DFT results

TaNbC2 [#174] (-0.8% (0001) biaxial strain) was studied in CHGNet 0.3.0 (machine-learned potential), where its volume equals 12 Å3/atom.
SnO2 [#137] (with the lattice vectors of ZrO2) was studied in GW (G0W0 from PBE), where its computed electronic band gap equals 1.8 eV. In the lab, unstrained SnO2 (rutile, P42/mnm) shows a band gap of 3.6 eV (direct, low temperature).
Within PET-OMat-S (machine-learned potential), PtPdNi2Ge4 [#6] (-1.5% strain applied along the [010] axis) is found to have a ΔE vs. the undeformed cell of 0.710 meV/atom and a uniaxial stress σ (positive in tension) of -0.955 GPa.
Within PET-OMat-S (machine-learned potential), Co2PtRh [#65] is found to have a Hill shear modulus of 103.2 GPa, a Hill Young's modulus E_H of 219.2 GPa, a Poisson's ratio (Voigt–Reuss–Hill average) of 0.062, a longitudinal wave velocity of the polycrystalline aggregate of 4.081 km s⁻¹, a polycrystalline transverse sound velocity of 2.789 km s⁻¹ and a Debye temperature Θ_D from the average sound velocity of 384.6 K.
Within PBE, YInGa2Al2Sb6 [#8] is found to have a computed direct gap E_g,dir of 0.342 eV.
Within r²SCAN, Sc4AlN5 [I4/mmm] (at 10 GPa) is found to have a lowest optical phonon frequency at Γ (imaginary shown as negative) of 84.57 cm^-1.
CuPt-ordered InGaAs2 [R3m] (+2% biaxial strain in the (0001) plane) was studied in PBEsol, where its a-axis lattice constant equals 4.239 angstrom, its length of lattice vector c equals 20.19 angstrom, its mass density equals 5.301 g/cc, its ⟨d_NN⟩ equals 2.517 angstrom, its shortest Ga–X distance (X in the first shell) equals 2.451 angstrom and its longest center-to-vertex distance in the Ga coordination polyhedron equals 2.552 angstrom.
Within non-SCC DFTB (tight binding), BN [#187] is found to have an electronic DOS in a window of about ±0.2 eV centered on the Fermi energy of 0.304 states/eV per atom, an average band velocity magnitude at E_F of 4.008 10⁵ m/s and an E − E_WZ of 2426 meV/atom.
MgSc2HfO6 [#164] (with the lattice vectors of MgAl2HfO6) was studied in r²SCAN, where its average electron effective mass equals 0.87 m₀.
Within PET-OMat-S (machine-learned potential), In4P3Sb [#8] is found to have a Debye temperature Θ_D from the average sound velocity of 254.6 K.
Within r²SCAN, CuBiCl4 [R-3m] is found to have a mass density of 4.776 g/cc, a ⟨d_NN⟩ of 2.422 angstrom, an a-axis lattice constant of 5.197 angstrom, a length of lattice vector c of 18.48 angstrom and a mean first-shell distance at the Cl site of 3.144 angstrom.
Within PBE, Pb2TiRuO6 [#25] is found to have a formation energy of -1.6 eV per atom.
Within r²SCAN, Sr2NiWO6 [#87] is found to have a largest local spin magnetic moment μ_spin of 1.690 μ_B. In experiments on it, the ordered moment is 1.9 μB (tetragonal B-site ordered double perovskite, for Ni, 1.5 K, neutron powder diffraction).
Cs4RhAuC4 [#164] was studied in PET-OMat-S (machine-learned potential), where its second-order elastic constant C44 equals 2.51 GPa.
Na2OsO4 [#189] (-3.6% (0001) biaxial strain) was studied in PBE (remark: doubtful: the gap is so narrow that the bands may be inverted), where its hole conductivity effective mass (directional harmonic mean) equals 1.400 m₀.
CsAu [#221] was studied in PBE, where its volume equals 42 Å3/atom. Measurements on it find a volume of 38.60 Å³/atom (293 K, diffraction).